Computed values

## ScBiS₃ (R3c, No. 161), under uniaxial strain of -0.8% in the [1-100] direction
r²SCANh results
volume: 23.9 Å³/atom

## D019 WIr₃
AM05 results
volume: 14.2 Å³/atom
lab value: volume = 14.35 Å³/atom (diffraction)

## Mg₂CdSe₂Te (Cmc2₁, No. 36), under uniaxial strain of -1% in the [100] direction
PET-OMat-S (machine-learned potential) results
volume: 29.9 Å³/atom

## Cu₂InAlSeS₃ (P1, No. 1)
r²SCAN+rVV10+SOC results
volume: 20.3 Å³/atom

## Co2N (Pnnm), +1.6% biaxial strain in the (001) plane
PET-OMAD-S (machine-learned potential) results
volume: 8.9 Å³/atom
lab value: unstrained Co2N (Pnnm): volume = 9.52 Å³/atom (diffraction)

## zinc-blende BeSe (F-43m, No. 216), under 5 GPa pressure
PET-OMAD-S (machine-learned potential) results
volume: 15.9 Å³/atom

## AlB2PAs2 (Imm2)
hybrid DFT (HSE06) results
volume: 15.6 Å³/atom

## TiAs (P6₃/mmc, No. 194), under 7.5 GPa pressure
HSE03 results
volume: 16.1 Å³/atom